DFT results

C6H4N2S3 in Cc; r2SCAN+rVV10; formation energy 0.14 eV/atom
AcNpO4 in C2/c, no. 15; r2SCAN+U; formation energy -3.54 eV/atom
CuAuZn6 in P-1, no. 2; r2SCAN; formation energy -0.08 eV/atom
Sc5Ga in Cm, no. 8; r2SCAN; formation energy -0.19 eV/atom
geminite (CuHAsO4·H2O); r2SCAN+U+rVV10; formation energy -1.16 eV/atom [lab value: formation enthalpy = -1112 kJ/mol for CuAsO5H3 (triclinic geminite, powder, 298.15 K, acid-solution calorimetry)]
Sr2LaFe2O7 in I4/mmm; r2SCAN+U; formation energy -2.65 eV/atom
Co2P2O7 in P-1, no. 2; r2SCAN+U; formation energy -2.12 eV/atom
C12H8Cl2N4Ni in Fdd2, no. 43; r2SCAN+rVV10; formation energy -0.04 eV/atom
CuTi6N4 in Cmcm, no. 63; r2SCAN; formation energy -1.52 eV/atom
V6AuSn in Pm-3; r2SCAN; formation energy -0.12 eV/atom
PbLaBr5 in P2_1/m, no. 11; r2SCAN+rVV10; formation energy -1.70 eV/atom
Mg(HF)2(AsF6)2 in P-1; r2SCAN+rVV10; formation energy -2.42 eV/atom
Hf6InN in R-3, no. 148; r2SCAN; formation energy -0.55 eV/atom
AgCoIrO6 in P-31c, no. 163; r2SCAN+U; formation energy -0.68 eV/atom
NbCuZn in I4mm, no. 107; r2SCAN; formation energy -0.07 eV/atom
La2Ni3AuGa4 in P-4m2, no. 115; r2SCAN; formation energy -0.59 eV/atom
SrIr2Zn3 in Cmcm, no. 63; r2SCAN; formation energy -0.38 eV/atom
Ag2Hg2Te3O12 in P2_1/c, no. 14; r2SCAN; formation energy -0.78 eV/atom
Ba2InO4 in I4/mmm, no. 139; r2SCAN; formation energy -2.28 eV/atom
Mn6Ni16As7 in Fm-3m, no. 225; r2SCAN; formation energy -0.30 eV/atom
Na3TbMo2O6 in C2/m, no. 12; r2SCAN+U; formation energy -2.35 eV/atom
Ba2HoPaSb4 in P2/m; r2SCAN+rVV10; formation energy -1.14 eV/atom
VRhPd in I4mm, no. 107; r2SCAN; formation energy -0.30 eV/atom
Pd5AgP in P4/mmm; r2SCAN; formation energy -0.33 eV/atom